Cu₂Bi₂Al₂S₃Cl₈ [#176], point defect Sb_Bi, site fraction 1/4 by PBE+D3(BJ) => lattice constant a 6.533 Å, lattice constant c 22.90 Å, mean distance from the doped site to its 3 nearest neighbours 2.607 Å, change in volume per atom -0.580 %
SnSSe [P3m1] by PBE+D3(BJ) => lattice constant a 3.747 Å, lattice constant c 11.83 Å
Ge₂Si [#156] by GGA-PBE => lattice constant a 4.006 Å, lattice constant c 19.58 Å
Ni₃Pb₂S₂ [#166] by r²SCAN => lattice constant a 5.629 Å, lattice constant c 13.59 Å; vs experiment: a = 5.576, c = 13.658 Å (β, shandite, 298 K, natural specimen, X-ray diffraction)
SnSiO4 [P2] by GGA-PBE => lattice constant a 5.853 Å, lattice constant b 5.143 Å, lattice constant c 9.483 Å, density 3.679 g/cm³, mean distance to the nearest neighbour 1.724 Å, β of the conventional cell 91.57 °
In2NAs [P-4m2], Ge substituting for As, 1 in 8 by GGA-PBEsol => lattice constant a 3.853 Å, lattice constant c 5.683 Å, mean distance from the doped site to its 4 nearest neighbours 2.594 Å, change in volume per atom 0.089 %
NbWS₃Se [#12] by PBE+D3(BJ) => lattice constant a 24.94 Å, lattice constant b 3.259 Å, lattice constant c 5.648 Å, density 6.699 g/cm³, mean distance to the nearest neighbour 2.441 Å, β of the conventional cell 102.7 °
magnesium orthogermanate [#164], point defect N_O (site 1 of 2), site fraction 1/16 by GGA-PBE => lattice constant a 6.057 Å, lattice constant c 5.042 Å, mean distance from the doped site to its nearest neighbour 1.779 Å, change in volume per atom 0.704 %
α-PbO2-type germanium(IV) oxide by GGA-PBEsol => lattice constant a 4.333 Å, lattice constant b 5.354 Å, lattice constant c 4.805 Å, density 6.234 g/cm³, mean distance to the nearest neighbour 1.883 Å, shortest distance between two atoms 1.883 Å; vs experiment: GeO2 (amorphous): density = 3.67 g/cm³
Al₄P₂AsSb [#160] by GGA-PBE => lattice constant a 4.057 Å, lattice constant c 39.88 Å
CSi₅ [#156], point defect As_Si (site 2 of 5), site fraction 1/20 by GGA-PBE => lattice constant a 3.612 Å, lattice constant c 9.015 Å, mean distance from the doped site to its 4 nearest neighbours 2.380 Å, change in volume per atom 0.142 %
Sr2TiVO6 [P4/mmm] by GGA-PBE => lattice constant a 5.531 Å, lattice constant c 3.898 Å, density 5.152 g/cm³, mean distance to the nearest neighbour 2.104 Å, mean distance from Sr to its 12 nearest neighbours 2.763 Å
lithium metagermanate [#36] by GGA-PBEsol => lattice constant a 9.612 Å, lattice constant b 5.464 Å, lattice constant c 4.855 Å, density 3.504 g/cm³, mean distance to the nearest neighbour 1.809 Å, mean distance from Ge to its 4 nearest neighbours 1.777 Å; vs experiment: a = 9.634, b = 5.481, c = 4.843 Å (diffraction, on the paper's own axes), density = 3.5 g/cm³ (single crystal, 293 K, ultrasonic velocity)
Ti2TaWN4 [P3m1], C substituting for N (next to 3 Ti and 3 W), 1 in 16 by GGA-PBEsol => lattice constant a 2.880 Å, lattice constant c 11.10 Å, mean distance from the doped site to its 6 nearest neighbours 2.170 Å, change in volume per atom 0.356 %
GaAl₂N₃ [#8] by GGA-PBE => lattice constant a 11.57 Å, lattice constant b 3.158 Å, lattice constant c 7.478 Å
HfTiN [Pmn21] by GGA-PBE => lattice constant a 3.150 Å, lattice constant b 5.199 Å, lattice constant c 5.122 Å
SiSn [#156], point defect Bi_Sn (next to 4 Sn), site fraction 1/12 by GGA-PBEsol => lattice constant a 4.218 Å, lattice constant c 10.50 Å, mean distance from the doped site to its 4 nearest neighbours 2.871 Å, change in volume per atom 1.025 %
rock-salt silver monobromide by GGA-PBE => lattice constant a 5.842 Å, density 6.255 g/cm³, mean distance to the nearest neighbour 2.921 Å, shortest distance between two atoms 2.921 Å; vs experiment: a = 5.775 Å, density = 6.32 g/cm³
niobium(IV) sulfide [#186] by PBE+D3(BJ) => lattice constant a 3.315 Å, lattice constant c 11.69 Å, density 4.689 g/cm³, mean distance to the nearest neighbour 2.466 Å, mean spacing of the layers 5.845 Å; vs experiment: NbS2 (phase not stated): density = 4.4 g/cm³
HfTiN2 [C2] by GGA-PBEsol => lattice constant a 5.356 Å, lattice constant b 9.277 Å, lattice constant c 5.351 Å, β of the conventional cell 109.4 °
LiAgCl2 [P4/mmm] by GGA-PBEsol => lattice constant a 3.777 Å, lattice constant c 5.343 Å, density 4.046 g/cm³, mean distance to the nearest neighbour 2.671 Å, shortest distance between two atoms 2.671 Å
alpha-LiAlO2 [R-3m], under -0.75% of biaxial strain in the (0001) plane ({111} on the underlying cubic axes) by GGA-PBEsol => lattice constant a 2.782 Å, lattice constant c 14.21 Å; vs experiment: unstrained LiAlO2 (α, R-3m): a = 2.8, c = 14.216 Å
PbSnS2 [R-3m] by GGA-PBEsol => lattice constant a 4.103 Å, lattice constant c 20.20 Å
W2MoSi6 [Fmmm] by GGA-PBE => lattice constant a 4.561 Å, lattice constant b 7.869 Å, lattice constant c 13.68 Å
strontium nitride iodide [#166], point defect O_N, site fraction 1/7 by GGA-PBEsol => lattice constant a 3.955 Å, lattice constant c 22.94 Å, mean distance from the doped site to its 6 nearest neighbours 2.667 Å, change in volume per atom -1.008 %
Au₂CuSn₃ [#36], point defect As_Sn (next to 4 Au and 2 Cu), with 16.7% arsenic by LDA => lattice constant a 4.151 Å, lattice constant c 5.267 Å, mean distance from the doped site to its 6 nearest neighbours 2.738 Å, change in volume per atom -1.964 %
Pt₂SSe₂Te, point defect Ga_Pt (next to 3 Se and 3 Te) in a sheet, site fraction 1/8 by PBE+D3(BJ) => lattice constant a 3.752 Å, height between the outermost atoms 7.804 Å, mean distance from the doped site to its 6 nearest neighbours 2.685 Å, change in area per atom -0.985 %
AgAl₄ [#187], point defect Si_Al (site 3 of 5), site fraction 1/32 by GGA-PBEsol => lattice constant a 2.866 Å, lattice constant c 22.85 Å, mean distance from the doped site to its 12 nearest neighbours 2.838 Å, change in volume per atom -0.425 %
Cu3Au-type MnNi₃ by GGA-PBE => lattice constant a 3.566 Å; vs experiment: a = 3.59 Å (L1_2)
Hf5CN4 [R-3m], O substituting for N (site 1 of 2), 25% O by GGA-PBEsol => lattice constant a 3.203 Å, lattice constant c 38.92 Å, mean distance from the doped site to its 6 nearest neighbours 2.312 Å, change in volume per atom 0.169 %
MgZn₂O₃ [#156], point defect In_Mg (site 1 of 2), site fraction 1/6 by GGA-PBE => lattice constant a 3.319 Å, lattice constant c 15.85 Å, mean distance from the doped site to its 4 nearest neighbours 2.113 Å, change in volume per atom 2.540 %
MoReS₃Te [#156] by PBE+D3(BJ) => lattice constant a 3.172 Å, lattice constant c 12.68 Å